Calculated properties

With r2SCAN meta-GGA, we obtain for Mg₂CdZnO₄ in Pm an electron band mass of 0.28 m_0.
Calculations on Sc₅NiN₆ in P-3m1 with AM05 yield a net magnetization of 0.08 μB per atom.
Experiment gives NaF (Fm-3m) a band gap of 11.6 eV (NaCl structure). Calculations on rock-salt NaF in Fm-3m with GW (G₀W₀@PBE) yield a theoretical lowest direct bandgap of 11.14 eV.
When unstrained TiO2 (P42/mnm) is measured, the volume is 10.41 Å³/atom (diffraction). Calculations on rutile (titania) (uniaxial [110] strain of +1.5%) with GFN1-xTB (tight binding) yield an average volume per atom of 9.4 Å³/atom.
Calculations on ordered ZnS₀.₆Se₀.₄ in R3m with GGA-PBEsol yield an electron band mass of 0.14 m_0.
Calculations on Fe₂Co₅Pt₃ in P3m1 with WC (remark: doubtful: it includes the strain energy of another functional's geometry) yield a formation energy per atom of 0.11 eV atom⁻¹.
With rev-vdW-DF2, we obtain for Ge₂Ga₂Se₅ in P-3m1 an average volume per atom of 22.2 Å³/atom.
With GGA-PBE, we obtain for Sc3In2N5 in I4/mmm a theoretical Eg of 0.36 eV.
Calculations on ordered CuS₀.₅Se₀.₅ in P3m1 with PET-OMat-S (machine-learned potential) yield an average volume per atom of 18.6 Å³/atom.
Calculations on CSi₃ in P-4m2 with GGA-PBEsol yield an average DOS within approximately ±0.2 eV of the Fermi level of 0.152 states/eV per atom and a Fermi-surface average of vF of 4.035 10⁵ m/s.
With GGA-PBEsol, we obtain for GeSi₅ in Imm2 (uniaxial [001] strain of +2%) an average volume per atom of 20.7 Å³/atom.
With GGA-PBEsol, we obtain for TiNb in Pm-3m a crystallographic density Dx of 6.984 g/cm³ and an average nearest-neighbor distance ⟨dNN⟩ of 2.791 Å.